First-principles data

When cassiterite (SnO<sub>2</sub>) (under 4 GPa) is calculated with PBEsol, the unit cell dimension a is 4.733 Å, the c-axis lattice parameter is 3.205 Å, the density ρ is 6.970 g/cc, the average nearest-neighbor distance is 2.048 Å, the shortest center-to-vertex distance in the O coordination polyhedron is 2.048 Å and the distance from O to its farthest first-shell neighbor is 2.063 Å. As measured, SnO2 (rutile, P42/mnm) at ambient pressure has a = 4.737, c = 3.186 Å (298 K). As measured, SnO2 (tetragonal, P42/mnm) at ambient pressure has a density of 6950 kg/m³ (293 K). When rock-salt LiF (biaxially strained by +0.5% in the (111) plane) is calculated with PBEsol, the unit cell dimension a is 4.014 Å, the density ρ is 2.665 g/cc, the average nearest-neighbor distance is 2.007 Å, the shortest center-to-vertex distance in the F coordination polyhedron is 2.007 Å, the distance from F to its farthest first-shell neighbor is 2.007 Å and the strain component in the direction normal to (111) is -0.212 %. When unstrained LiF (Fm-3m) is measured, a = 4.017 Å. When unstrained LiF (NaCl structure, Fm-3m) is measured, the density is 2.638 g/cm³. We ran PBEsol on Al2AsSb [P-4m2] (-1% biaxial strain in the (001) plane) and found that its unit cell dimension a is 4.141 Å, its c-axis lattice parameter is 5.979 Å, its density ρ is 4.059 g/cc, its average nearest-neighbor distance is 2.523 Å, its shortest center-to-vertex distance in the Al coordination polyhedron is 2.490 Å and its distance from Al to its farthest first-shell neighbor is 2.620 Å. We ran PBEsol on ZnSiN<sub>2</sub> [P3m1, No. 156] (under 1.5 GPa) and found that its unit cell dimension a is 3.035 Å, its c-axis lattice parameter is 5.198 Å, its density ρ is 4.864 g/cc, its average nearest-neighbor distance is 1.777 Å, its shortest center-to-vertex distance in the N coordination polyhedron is 1.652 Å and its distance from N to its farthest first-shell neighbor is 2.073 Å. We ran PBEsol on K2Te [Fm-3m] and found that its unit cell dimension a is 8.100 Å, its density ρ is 2.572 g/cc, its average nearest-neighbor distance is 3.507 Å and its average bond length from Te to its 8 closest atoms is 3.507 Å. When it is measured, a = 8.17 Å (cF12) and the density is 2.51 g/cm³ (fluorite, X-ray). When B3 ZnO (under 4 GPa) is calculated with PBEsol, the unit cell dimension a is 4.520 Å, the density ρ is 5.855 g/cc, the average nearest-neighbor distance is 1.957 Å, the shortest center-to-vertex distance in the Zn coordination polyhedron is 1.957 Å, the distance from Zn to its farthest first-shell neighbor is 1.957 Å and the change in cell volume is -2.550 %. Experimentally, ZnO (zinc-blende, F-43m) at ambient pressure has a = 4.47 Å. Experimentally, ZnO (zincite, P63mc) at ambient pressure has a density of 5.6 g/cm³. We ran PBEsol on NiSi<sub>3</sub>P<sub>4</sub> [I-42m, No. 121] (biaxially strained by -3% in the (001) plane) and found that its unit cell dimension a is 5.008 Å, its c-axis lattice parameter is 10.65 Å, its density ρ is 3.317 g/cc, its average nearest-neighbor distance is 2.171 Å, its shortest center-to-vertex distance in the Si coordination polyhedron is 2.234 Å and its distance from Si to its farthest first-shell neighbor is 2.254 Å. In experiments on unstrained NiSi3P4 (I-42m), a = 5.16, c = 10.35 Å (diffraction). We ran PBEsol on LiBaAs [P-6m2, No. 187] (under 1 GPa) and found that its unit cell dimension a is 4.464 Å, its c-axis lattice parameter is 4.489 Å, its density ρ is 4.699 g/cc, its average nearest-neighbor distance is 2.857 Å, its shortest center-to-vertex distance in the As coordination polyhedron is 2.577 Å and its distance from As to its farthest first-shell neighbor is 2.577 Å. When ScInN<sub>2</sub> [R3m, No. 160] (under 10 GPa) is calculated with PBEsol, the unit cell dimension a is 3.423 Å, the c-axis lattice parameter is 16.49 Å, the density ρ is 5.593 g/cc, the average nearest-neighbor distance is 2.062 Å, the shortest center-to-vertex distance in the N coordination polyhedron is 2.038 Å and the distance from N to its farthest first-shell neighbor is 2.123 Å. We ran PBEsol on HfNbC<sub>2</sub> [R-3m, No. 166] and found that its unit cell dimension a is 3.195 Å, its c-axis lattice parameter is 15.70 Å, its density ρ is 10.60 g/cc and its average nearest-neighbor distance is 2.250 Å. When CaGaSiH [P3m1, No. 156] (biaxially strained by +1.5% in the (0001) plane) is calculated with PBEsol, the unit cell dimension a is 4.114 Å, the c-axis lattice parameter is 4.569 Å, the density ρ is 3.444 g/cc, the shortest center-to-vertex distance in the Ca coordination polyhedron is 2.392 Å and the distance from Ca to its farthest first-shell neighbor is 2.392 Å. Measurements on unstrained CaGaSiH (P3m1) find a = 4.091, c = 4.763 Å (diffraction). We ran PBEsol on rock-salt SnTe [Fm-3m, No. 225] and found that its unit cell dimension a is 6.286 Å, its density ρ is 6.586 g/cc, its average nearest-neighbor distance is 3.143 Å, its shortest center-to-vertex distance in the Sn coordination polyhedron is 3.143 Å and its distance from Sn to its farthest first-shell neighbor is 3.143 Å. Experimentally, it has a = 6.31 Å (rocksalt) and a density of 6.48 g/cm³. We ran PBEsol on GaBPSb [P3m1, No. 156] and found that its unit cell dimension a is 3.737 Å, its c-axis lattice parameter is 6.262 Å, its density ρ is 5.115 g/cc and its average nearest-neighbor distance is 2.146 Å. When AlBAs<sub>2</sub> [P-4m2, No. 115] (biaxially strained by -1% in the (001) plane) is calculated with PBEsol, the unit cell dimension a is 3.605 Å, the c-axis lattice parameter is 5.451 Å, the density ρ is 4.398 g/cc, the average nearest-neighbor distance is 2.201 Å, the shortest center-to-vertex distance in the Al coordination polyhedron is 2.397 Å and the distance from Al to its farthest first-shell neighbor is 2.397 Å. When defect chalcopyrite CdGa<sub>2</sub>S<sub>4</sub> [I-4, No. 82] (under 1.5 GPa) is calculated with PBEsol, the unit cell dimension a is 5.449 Å, the c-axis lattice parameter is 10.09 Å, the density ρ is 4.213 g/cc, the average nearest-neighbor distance is 2.307 Å, the shortest center-to-vertex distance in the Ga coordination polyhedron is 2.273 Å and the distance from Ga to its farthest first-shell neighbor is 2.277 Å. Experimentally, CdGa2S4 (I-4) at ambient pressure has a = 5.555, c = 10.19 Å (single crystal). Experimentally, CdGa2S4 (defect chalcopyrite, I-4) at ambient pressure has a density of 4.03 g/cm³. We ran PBEsol on zinc-blende GaAs [F-43m] and found that its unit cell dimension a is 5.663 Å, its density ρ is 5.290 g/cc and its average nearest-neighbor distance is 2.452 Å. As measured, it has a = 5.653 Å (cubic zinc blende, XRD peak at bulk reference position) and a density of 5.32 g/cm³ (zincblende, 300 K). We ran PBEsol on cubic KTaO<sub>3</sub> (under 20 GPa) and found that its unit cell dimension a is 3.883 Å, its density ρ is 7.603 g/cc, its average nearest-neighbor distance is 2.102 Å, its shortest center-to-vertex distance in the Ta coordination polyhedron is 1.941 Å, its distance from Ta to its farthest first-shell neighbor is 1.941 Å and its change in cell volume is -7.849 %. Experiment gives KTaO3 (Pm-3m) at ambient pressure a = 3.989 Å (single crystal). Experiment gives KTaO3 (perovskite, Pm-3m) at ambient pressure a density of 6.97 g/cm³. When D022 VAl<sub>3</sub> [I4/mmm, No. 139] (+1.5% [110] uniaxial strain) is calculated with r²SCAN, the unit cell dimension a is 3.771 Å, the c-axis lattice parameter is 8.219 Å, the density ρ is 3.748 g/cc, the average nearest-neighbor distance is 2.646 Å, the shortest center-to-vertex distance in the V coordination polyhedron is 2.646 Å and the distance from V to its farthest first-shell neighbor is 2.789 Å. In the lab, unstrained VAl3 (tetragonal, I4/mmm) shows a = 3.78, c = 8.322 Å. When NbSiC<sub>2</sub> [P6<sub>3</sub>mc, No. 186] is calculated with r²SCAN, the unit cell dimension a is 3.201 Å, the c-axis lattice parameter is 11.10 Å, the density ρ is 4.892 g/cc and the average nearest-neighbor distance is 1.960 Å. We ran PBEsol on α-Pt<sub>2</sub>Si and found that its unit cell dimension a is 3.930 Å, its c-axis lattice parameter is 5.940 Å, its density ρ is 15.14 g/cc, its average nearest-neighbor distance is 2.463 Å, its shortest center-to-vertex distance in the Si coordination polyhedron is 2.463 Å and its distance from Si to its farthest first-shell neighbor is 2.463 Å. In the lab, it shows a = 3.93, c = 5.91 Å (tetragonal) and a density of 15.196 g/cm³ (α, ZrH2 type, at 34 at.% Si, X-ray density). When BaAu<sub>5</sub> [P6/mmm, No. 191] is calculated with PBEsol, the unit cell dimension a is 5.716 Å, the c-axis lattice parameter is 4.535 Å, the density ρ is 14.52 g/cc and the average nearest-neighbor distance is 2.887 Å. As measured, it has a = 5.69, c = 4.542 Å (diffraction). When GaAl<sub>2</sub>NP<sub>2</sub> [P3m1, No. 156] (biaxially strained by -0.75% in the (0001) plane) is calculated with r²SCAN, the unit cell dimension a is 3.579 Å, the c-axis lattice parameter is 9.039 Å, the density ρ is 3.305 g/cc, the average nearest-neighbor distance is 2.147 Å, the shortest center-to-vertex distance in the P coordination polyhedron is 2.269 Å and the distance from P to its farthest first-shell neighbor is 2.353 Å. We ran PBEsol on ZrNi<sub>2</sub>Si<sub>2</sub> [Fmmm, No. 69] and found that its unit cell dimension a is 5.278 Å, its cell parameter along the b axis is 5.281 Å, its c-axis lattice parameter is 9.630 Å, its density ρ is 6.552 g/cc, its average nearest-neighbor distance is 2.374 Å and its average bond length from Zr to its 16 closest atoms is 2.964 Å. We ran r²SCAN on Ti<sub>2</sub>TaWN<sub>2</sub> [P4mm, No. 99] and found that its unit cell dimension a is 3.056 Å, its c-axis lattice parameter is 7.883 Å, its density ρ is 11.02 g/cc and its average nearest-neighbor distance is 2.167 Å. When wurtzite AlN (+3% [11-20] uniaxial strain) is calculated with PBEsol, the unit cell dimension a is 3.117 Å, the c-axis lattice parameter is 4.955 Å, the density ρ is 3.204 g/cc, the average nearest-neighbor distance is 1.896 Å, the shortest center-to-vertex distance in the N coordination polyhedron is 1.896 Å and the distance from N to its farthest first-shell neighbor is 1.909 Å. Experimentally, unstrained AlN (P63mc) has a density of 3.3 g/cm³ (ceramic, 99% purity). Experimentally, unstrained AlN (wurtzite, P63mc) has a = 3.11, c = 4.98 Å (298 K, ultrafine powder, X-ray diffraction). When hexagonal close-packed Zn is calculated with PBEsol, the unit cell dimension a is 2.609 Å, the c-axis lattice parameter is 4.797 Å, the density ρ is 7.676 g/cc and the average nearest-neighbor distance is 2.609 Å. Measurements on it find a = 2.665, c = 4.947 Å (293 K) and a density of 7.13 g/cm³ (at STP). When 2H-CuInO<sub>2</sub> [P6<sub>3</sub>/mmc, No. 194] is calculated with PBEsol, the unit cell dimension a is 3.310 Å, the c-axis lattice parameter is 11.54 Å, the density ρ is 6.380 g/cc and the average nearest-neighbor distance is 1.915 Å. When rock-salt TaC (under 2.5 GPa) is calculated with PBEsol, the unit cell dimension a is 4.429 Å, the density ρ is 14.76 g/cc, the average nearest-neighbor distance is 2.214 Å, the shortest center-to-vertex distance in the Ta coordination polyhedron is 2.214 Å, the distance from Ta to its farthest first-shell neighbor is 2.214 Å and the change in cell volume is -0.712 %. When TaC (Fm-3m) at ambient pressure is measured, a = 4.45 Å. When TaC (fcc, Fm-3m) at ambient pressure is measured, the density is 14.5 g/cm³. When CuAu-I ordered InGaAs<sub>2</sub> is calculated with PBEsol, the unit cell dimension a is 4.148 Å, the c-axis lattice parameter is 5.904 Å, the density ρ is 5.465 g/cc and the average nearest-neighbor distance is 2.514 Å. We ran PBEsol on rutile GeO2 [P42/mnm] (-1.5% biaxial strain in the (001) plane) and found that its unit cell dimension a is 4.355 Å, its c-axis lattice parameter is 2.912 Å, its density ρ is 6.291 g/cc, its average nearest-neighbor distance is 1.881 Å, its shortest center-to-vertex distance in the Ge coordination polyhedron is 1.881 Å and its distance from Ge to its farthest first-shell neighbor is 1.886 Å. In the lab, unstrained GeO2 (P42/mnm) shows a = 4.396 Å (298 K, X-ray powder diffraction). In the lab, unstrained GeO2 (α, tetragonal, P42/mnm) shows a density of 6.239 g/cm³ (293 K). When B<sub>2</sub>AsSb [R3m, No. 160] (+1.5% [0001] uniaxial strain) is calculated with PBEsol, the unit cell dimension a is 3.537 Å, the c-axis lattice parameter is 17.65 Å, the density ρ is 5.688 g/cc, the average nearest-neighbor distance is 2.127 Å, the shortest center-to-vertex distance in the Sb coordination polyhedron is 2.206 Å and the distance from Sb to its farthest first-shell neighbor is 2.297 Å. When GeSi<sub>3</sub> [P3m1, No. 156] is calculated with r²SCAN, the unit cell dimension a is 3.865 Å, the c-axis lattice parameter is 6.392 Å, the density ρ is 3.150 g/cc, the average nearest-neighbor distance is 2.369 Å, the shortest center-to-vertex distance in the Ge coordination polyhedron is 2.382 Å and the distance from Ge to its farthest first-shell neighbor is 2.414 Å.